DFT results

Pt4 Rh3 Ru2 [C2/m] was studied in r²SCAN, where its V/N equals 14 Å³/atom.

Within r²SCAN, ordered MnSi<sub>0.75</sub>Ge<sub>0.25</sub> [R3] (remark: doubtful) is found to have a V/N of 12 Å³/atom.

Within PBEsol, Cd3 Ga2 La2 [C2/m] is found to have a V/N of 24 Å³/atom.

Within PET-OMAD-S (machine-learned potential), Cs2Cd2Br5Cl [I4/mmm] is found to have a V/N of 32 Å³/atom.

Within PBEsol, dipotassium ditelluride [P6<sub>3</sub>/mmc] is found to have a V/N of 40 Å³/atom. As measured, it has a volume of 42.70 Å³/atom (diffraction).

Within r2SCAN+rVV10, Al2 O1 Y4 [I4/mmm] is found to have a V/N of 24 Å³/atom.

Cu1 Mg5 [P-62m] was studied in EAM (force field), where its V/N equals 21 Å³/atom.

AlGaBi2V4O16 [P1] was studied in PET-MAD-S 1.6+D3(BJ) (machine-learned potential), where its V/N equals 11 Å³/atom.

Au5 Nb1 Pd3 [Imm2] was studied in r²SCAN, where its V/N equals 17 Å³/atom.

Within PBEsol, Au3 Cu1 In2 Ir2 Sc8 [Pm] is found to have a V/N of 19 Å³/atom.

Within PBEsol, Al4 Nb1 Ni16 Ta3 [P-43m] is found to have a V/N of 12 Å³/atom.

Within SevenNet-l3i5 (machine-learned potential), PdPt3In4 [Im-3m] is found to have a V/N of 18 Å³/atom.

Co2PtPd [P4/mmm] was studied in SevenNet-l3i5 (machine-learned potential), where its V/N equals 14 Å³/atom.

Br3 Ca3 P1 [Pm-3m] was studied in LC-ωPBE, where its V/N equals 29 Å³/atom.

F8 Ga2 Ti1 [C2/m] was studied in r²SCAN, where its V/N equals 13 Å³/atom.

Within PET-OMat-S (machine-learned potential), HfTi2Si2 [P4/mbm] is found to have a V/N of 16 Å³/atom.

Co3 Ni5 [Cmmm] was studied in PBEsol, where its V/N equals 10 Å³/atom.

In1 Ni1 Y1 [P-62m] was studied in r2SCAN+rVV10, where its V/N equals 20 Å³/atom.

Au2 Ca1 Cu1 In3 Y2 [Amm2] was studied in PBEsol, where its V/N equals 22 Å³/atom.

Within MACE-MPA-0+D3(BJ) (machine-learned potential), S1 Te2 Y2 [R3m] is found to have a V/N of 30 Å³/atom.

Within BEEF-vdW, Al4 Co1 Ir2 [R-3m] is found to have a V/N of 15 Å³/atom.

Tl2SnF2Br4 [C2/m] was studied in r2SCAN+rVV10, where its V/N equals 27 Å³/atom.

Mn5Fe7Co2Ge2 [Pm] was studied in r²SCAN, where its V/N equals 12 Å³/atom.

Within CHGNet 0.3.0 (machine-learned potential), perovskite yttrium chromite (remark: not the ground state) is found to have a V/N of 11 Å³/atom.